Calculated properties

r2SCAN meta-GGA predicts that a thin film exposing the (0001) face of Cr2Mn (~12 Å thick ({111} of the parent cubic lattice), outermost Cr replaced by W) (remark: doubtful) has a net moment of 0.30 μB per atom. r2SCAN meta-GGA gives Ru substituting for Al in delafossite CuAlO2 in R-3m (1 in 7) a substitution energy of 6.38 eV. r2SCAN meta-GGA predicts that La2Ru2Al in Immm has an energy of formation of -0.41 eV per atom. HISS predicts that a two-dimensional structure of HgSe (mercuric selenide) in Pnma (layer count 1) has an electron affinity of 3.78 eV. HSEsol predicts that Ba4La4SbAs3 in Amm2 has a calculated band gap of 0.00 eV. r2SCAN+D3(BJ) gives an As_S center (site 3 of 7) in ZrSn3S7Se in P1 (1 of 14 replaced) a net spin moment of the cell of 1 μB and a largest spin moment on one atom of 0.422 μB. PET-OMat-S (machine-learned potential) gives Cu6BiPS8 in F-43m an energy of formation of -0.19 eV per atom. r2SCAN meta-GGA predicts that Na3CaYS4 in P-43m has a volume of 27.2 Å³ per atom. DFT-LDA gives the (100) surface of CsTlCu2Cl4 in I222 (14.7 Å film) (remark: doubtful: it includes the strain energy of another functional's geometry) a surface energy of 0.20 J/m². DFT (PBEsol) predicts that tetragonal cesium strontium chloride(100) surface (11.6 Å slab) has an electron affinity of 2.08 eV. DFT (PBEsol) gives the (100) surface of YTi2Al4 in I4/mmm (3.4 Å film) a density of states within about 0.2 eV of the Fermi level of 1.548 states/eV per atom. MACE-MPA-0+D3(BJ) (machine-learned potential) gives a sheet of SnWMoS6 in Cm (1 layer) an energy of formation of -0.55 eV per atom. AM05 predicts that a Sb_Zr center in ZrO2 (zirconium dioxide) in Pca2_1 (1 of 16 replaced) has a net spin moment of the cell of 0.998 μB and a largest spin moment on one atom of 0.267 μB. DFT (PBEsol) predicts that La2Y3Bi4Sb in Imm2 has an energy of formation of -1.03 eV per atom. DFT (PBEsol) gives Cu3AgZn2Ge2Se8 in C2 a calculated band gap of 0.00 eV. PET-OMat-S (machine-learned potential) predicts that Fe2CoB2 in P4/mbm has a volume of 8.5 Å³ per atom. GW (G0W0 from r2SCAN) gives Te substituting for S (site 6 of 7) in Ag4CdGe2S7 in Cc (1 in 14) a calculated widest gap near the Fermi level of 1.762 eV and a calculated gap between filled and empty levels of 1.762 eV. r2SCAN meta-GGA gives Cs2MnF2Cl4(100) surface in I4/mmm (6.9 Å slab) an electron affinity of 5.33 eV. r2SCAN meta-GGA predicts that Sr2Pt2Al3 in C2/m has an energy of formation of -0.90 eV per atom. In experiments on USb2 (P4/nmm), the ordered moment is 1.9 μB (single crystal, for U, elastic neutron scattering). TASK predicts that USb2 (uranium diantimonide) in P4/nmm has a density of states within about 0.4 eV of the Fermi level of 1.156 states/eV per atom and a largest spin moment on one atom of 2.210 μB. In experiments on undoped ZrSiO4 (body-centred tetragonal, I41/amd), the band gap is 6.5 eV (approximate). r2SCAN0 predicts that an As_Si center in zircon-type ZrSiO4 (1 of 6 replaced) (remark: doubtful: the run may have ended in a false, metastable or unconverged electronic or spin state) has a calculated widest gap near the Fermi level of 3.851 eV, a calculated gap between filled and empty levels of 0.000 eV, a net spin moment of the cell of 0.500 μB and a largest spin moment on one atom of 0.102 μB. DFT (PBEsol) gives a Cd_Zn center in CaZnAl in C2/m (1 of 12 replaced) a substitution energy of 0.03 eV. Measurements on LaPd3S4 (Pm-3n) find a = 6.734 Å (cubic NaPt3O4 type, single crystal, 213 K, single-crystal X-ray diffraction). r2SCAN meta-GGA predicts that LaPd3S4 in Pm-3n has a lattice constant a of 6.765 Å. DFT (PBEsol) predicts that Co2Cu5(100) surface in Immm (6.1 Å slab) has a work function of 4.58 eV.